Simulation summary

PBE gives MoSeTe in P3m1 (biaxial ε∥ = +0.75%, (0001) plane) a theoretical Eg^dir of 0.626 eV.
PBE predicts that GePd4Si in P-6m2 has a ρ of 9.791 g/cm3, a nearest-neighbor distance averaged over all atoms of 2.572 Å, an a-axis lattice constant of 4.255 Å, a c lattice constant of 5.694 Å and an average distance from the Pd site to the atoms in its nearest-neighbour shell of 2.795 Å.
PET-OMAD-S+D3(BJ) (machine-learned potential) gives CsI6RbSn in F-43m (remark: without LO-TO splitting) a highest phonon wavenumber at q = 0 (without LO–TO splitting) of 168 cm⁻¹.
r2SCAN predicts that Ge4SSe3 in Pmm2 (remark: doubtful: it includes the strain energy of another functional's geometry) has a formation energy from the elements of -0.1 eV/atom.
LDA predicts that Cr2HfZrN4 in Cmmm has a density of states within about 0.2 eV of the Fermi energy of 0.375 states/eV per atom, a spin polarization near the Fermi level of 17.44 % and a maximum spin magnetic moment on a single atom of 2.529 μ_B.
PET-OMAD-S (machine-learned potential) gives Cd2Sn2AsP3 in Pc a bulk modulus K of 59 GPa.
MACE-MPA-0 (machine-learned potential) predicts that Ag2S6WZr in R3 has a softest optical mode frequency at q = 0 (negative if unstable) of 43.81 cm⁻¹.
PBE gives BaAl2TiO6 in P21/m a direction-averaged hole mass mh (harmonic mean) of 1.443 m_0.
PBEsol gives Ge7Sn in R3m (biaxial ε∥ = +1.5%, (0001) plane) a volume per atom of 25 Å³ per atom.
PBE+D3 predicts that Br4CdHg in P-4m2 (biaxial ε∥ = +2%, (001) plane) has a strain energy of 1.417 meV per atom and a mean in-plane stress σ∥ (positive = tensile) of 0.327 GPa.
LDA gives FeHfNO in R3m a density of states within about 0.2 eV of the Fermi energy of 0.518 states/eV per atom, an average electron speed at the Fermi level of 1.932 10⁵ m/s, a spin polarization near the Fermi level of -99.97 % and a maximum spin magnetic moment on a single atom of 2.855 μ_B.
PBEsol gives AsCa2Cl in P3m1 (biaxial ε∥ = +1.5%, (0001) plane) a strain energy of 2.486 meV per atom and a mean in-plane stress σ∥ (positive = tensile) of 0.968 GPa.
As measured, SiO2 (Fd-3m) has a volume of 15.04 Å³/atom (diffraction). PBEsol+D3(BJ) gives SiO2 in Fd-3m a volume per atom of 17 Å³ per atom.
PBEsol gives RuRhAl2 in P4/mmm a single-crystal elastic constant C13 of 142.5 GPa, a single-crystal elastic constant C33 of 364.9 GPa, a single-crystal elastic constant C44 of 128.6 GPa, a Voigt-Reuss-Hill Poisson ratio ν_VRH of 0.263, a vL (polycrystal) of 6.839 km s⁻¹ and an aggregate shear-wave velocity VS of 3.880 km s⁻¹.
vdW-DF2 predicts that MnCoPtNi in Pmmm has a formation energy from the elements of -0.2 eV/atom.
r²SCAN+rVV10 gives N5Nb4Ta in P-6m2 a density of states within about 0.2 eV of the Fermi energy of 0.068 states/eV per atom.